Calculated properties

rhombohedral LiFeSn2O6 [R3] by PBEsol (remark: not the ground state) -> Θ_D (elastic) 479.0 K
rhombohedral Sn5SSe3Te [R3m] by HSE06 -> calculated minimum direct energy gap 0.330 eV, hole eff. mass (directional harmonic avg.) 0.204 mₑ
rhombohedral YBiO3 [R-3], P = 2 GPa by PBEsol -> cell volume per atom 15 Å³ per atom
tetragonal WRh [P4/mmm] by r²SCAN -> ρλ perpendicular to the c-axis 7.461 10⁻¹⁶ Ω m², (ρλ)_c 8.687 10⁻¹⁶ Ω m²
orthorhombic TiGe [Cmcm] by HSE06 -> frequency of the lowest Γ-point optical mode (negative values denote imaginary frequencies) 110.5 cm⁻¹
rhombohedral In2Ga3As4Sb [R3m], biaxially strained by +1% in the (0001) plane by PET-OMAD-S (machine-learned potential) -> cell volume per atom 26 Å³ per atom
monoclinic PbCdSn2Se4 [C2/m], biaxially strained by +3% in the (010) plane by r²SCAN+rVV10 -> calculated band gap 0.3 eV
monoclinic InNbO4 (indium orthoniobate) [C2/m] by r²SCAN+D3(BJ)-ATM (remark: doubtful: it includes the strain energy of another functional's geometry) -> formation energy from the elements -2.5 eV/atom
rhombohedral KMg4Sb3 [R-3m], biaxially strained by +3% in the (0001) plane by GW (G0W0@r²SCAN) -> calculated minimum direct energy gap 1.484 eV
orthorhombic Ga3Al2P5 [Imm2], in the unit cell of Ga3Al2As5 by HSE06 -> calculated minimum direct energy gap 2.276 eV
Zr2PtNiGe2 [R3m] by MACE-MPA-0 (machine-learned potential) -> second-order elastic constant C44 59.50 GPa, isotropic Poisson ratio (VRH) 0.331, isotropic aggregate V_P 5.285 km/s, speed of sound (shear waves, polycrystal) 2.654 km/s, Θ_D (elastic) 334.9 K
trigonal BeSe (beryllium selenide) [P-3m1] by rev-vdW-DF2 (remark: without LO-TO splitting) -> highest-frequency Γ mode without LO–TO splitting 501 cm⁻¹; vs measured: BeSe (F-43m): highest zone-centre phonon 501 cm⁻¹ (film, Raman scattering)
monoclinic V5Ni [P2/m], biaxially strained by +0.5% in the (001) plane by HISS -> cell volume per atom 13 Å³ per atom
rhombohedral Ta2Co3Cu [R-3m], applied [0001]–[1-100] shear of +6.75% by PBEsol -> frequency of the lowest Γ-point optical mode (negative values denote imaginary frequencies) -88.49 cm⁻¹
cubic HfOsCoGa [F-43m], in the unit cell of HfFeCoGa by HSE06 -> calculated band gap 0.0 eV
monoclinic PbCd3Se3S [Cm] by PBEsol (remark: doubtful) -> hole eff. mass (directional harmonic avg.) 0.955 mₑ